In experiments on CaSi2 (P-3m1), the volume is 22.25 Å³/atom (diffraction).
Q: What does r2SCAN give for CaSi2 (space group P63/mmc)?
A: The volume is 20.9 Å³/atom.

Q: What does r2SCAN+rVV10 give for a neutral Pb vacancy in Pb7SnTe8 (space group Fm-3m) (Pb-rich)?
A: The defect formation energy is 1.29 eV.

Q: What does band alignment in G0W0 (on r2SCAN's bands) give for GeSi11C12 (11-20) (space group #156)?
A: The ionisation energy by G0W0 is 7.09 eV, the electron affinity by G0W0 is 4.48 eV, the margin for making hydrogen at pH 7 by G0W0 is -0.45 eV, the margin for making oxygen at pH 7 by G0W0 is 1.83 eV and the limiting margin for splitting neutral water by G0W0 at the most stable face is -0.45 eV.

Task: estimate the PBEsol result for ErMo15C8 (space group #1).
Answer: shear modulus 148 GPa and Young's modulus 379 GPa

Q: What does r2SCAN give for InAlGeO5 (space group Pbam)?
A: The net moment is 0.00 μB/atom.

Q: What does r2SCAN+U+rVV10 give for Ni2CrCl6 (space group #12)?
A: The energy of formation is -1.12 eV/atom.

Task: estimate the r2SCAN result for AgNpO4 (space group #14).
Answer: net moment 0.00 μB/atom

Q: What does r2SCAN give for Zr8Ga3Ge11BiTe (space group #38)?
A: The energy of formation is -0.64 eV/atom.

Task: estimate the r2SCAN+rVV10 result for Sc5BiSb4 (space group #194).
Answer: shear modulus 41 GPa and Young's modulus 103 GPa

Task: estimate the r2SCAN result for Sc2BO2 (space group #166).
Answer: density 4.04 g/cm³, energy above competing phases 87 meV/atom, cohesive energy 6.74 eV/atom and states at Fermi level 0.17 per eV per atom

Q: What does r2SCAN give for Ca2ZnGa (space group Fm-3m)?
A: The net moment is 0.00 μB/atom.

Task: estimate the r2SCAN result for the (11-23) surface of BaSnN2 (space group R-3m).
Answer: surface energy 0.27 J/m2